Calculated properties

hcp Cu (P63/mmc) by HSE06 hybrid DFT => cell volume per atom 12 Å³ per atom [observed: Cu (Fm-3m): volume 11.58 Å³/atom (diffraction)]
SrMgIn2 (Fm-3m) by MACE-MPA-0 (machine-learned potential) => polycrystalline shear modulus in the Voigt-Reuss-Hill approximation 10.36 GPa, E_Hill 27.96 GPa, second-order elastic constant C11 45.57 GPa, second-order elastic constant C12 23.62 GPa, second-order elastic constant C44 9.97 GPa, Poisson's ratio (Voigt–Reuss–Hill average) 0.349
Sr2SnO2SeS (Cm, no. 8) by DFT (PBEsol) => εs 18
MgBeGe2P4 (I-4, no. 82) by WC => computed smallest direct gap 1.235 eV
intermetallic MgZrRuAu (P4mm, no. 99) by PET-OMat-S (machine-learned potential) => formation energy -0.5 eV atom⁻¹
intermetallic YMg5 (P6/mmm, no. 191) by r2SCAN meta-GGA => cell volume per atom 25 Å³ per atom
intermetallic TiV2Mo (Fm-3m, no. 225) by DFT (PBEsol) => computed electronic band gap 0.0 eV
vanadium molybdenum silicide VMoSi2 (Pmm2, no. 25) by r2SCAN meta-GGA => cell volume per atom 14 Å³ per atom
intermetallic TiPdAuIn (F-43m, no. 216) by PET-OMat-S (machine-learned potential) => formation energy -0.5 eV atom⁻¹
CdMg3Se3Te (R3m, no. 160) by HSE06 hybrid DFT => computed smallest direct gap 2.542 eV
Si3GeSn2 (I-4m2, no. 119) by r2SCAN+SOC => hole eff. mass (directional harmonic avg.) 0.115 m₀
SrGeSb2O8 (C2/m, no. 12) by r2SCAN+D3(BJ)-ATM => mean clamped-ion dielectric constant 3.514, directionally averaged long-wavelength refractive index 1.875
Te4Sb3AsCl4 (Cm, no. 8) by rVV10 => lowest q = 0 optical phonon frequency ν_opt (minus sign if imaginary) 37.53 cm-1
Ga2GeS (R-3m, no. 166) by r2SCAN+SOC => formation energy -0.1 eV atom⁻¹
InAsSb2Se2Te4 (Pm, no. 6) by rVV10 => formation energy -0.1 eV atom⁻¹
lithium hafnium sulfide Li4HfS4 (I-42m, no. 121) by optB88-vdW => θD^el 262.5 K
ZrNiGeSi (Pmn2_1, no. 31) by r2SCAN meta-GGA => cell volume per atom 15 Å³ per atom
MgGa2PbN4 (I-42m), on the lattice of MgGa2SnN4 by mTASK => computed smallest direct gap 1.580 eV
hcp Fe, [0001], [1-100] shear strain component = +2.25% by HSE06 hybrid DFT => computed electronic band gap 0.0 eV [observed: unstrained Fe (Im-3m): band gap 0 eV (a metal, no gap)]
intermetallic ScHf2Rh3 (P4/mmm, no. 123) by PET-OMAD-S (machine-learned potential) (remark: doubtful: it relaxed to a cell whose proportions differ from the given one's by over 8%) => polycrystalline shear modulus in the Voigt-Reuss-Hill approximation 28.68 GPa, E_Hill 81.13 GPa, second-order elastic constant C11 171.6 GPa, second-order elastic constant C12 152.8 GPa, second-order elastic constant C13 151.7 GPa, second-order elastic constant C33 166.5 GPa
Li2MgGeTe4 (I-4, no. 82), -1% (001) biaxial strain by r2SCANh => computed smallest direct gap 2.171 eV
nickel oxide NiO (R-3m, no. 166), ε_[11-20] = -0.75%, uniaxial by HSE06 hybrid DFT (remark: doubtful: the k-points may have missed a band edge, or a crossing of bands) => computed electronic band gap 4.6 eV [observed: unstrained NiO (R-3m): band gap 3.5 eV (4 K, optical reflectivity)]
K2CaBr4 (C2/m) by DFT (PBEsol) => cell volume per atom 33 Å³ per atom
Zn5S4Te (I-4m2, no. 119) by r2SCAN+D3(BJ) => lowest q = 0 optical phonon frequency ν_opt (minus sign if imaginary) 51.35 cm-1, mean clamped-ion dielectric constant 5.976, directionally averaged long-wavelength refractive index 2.445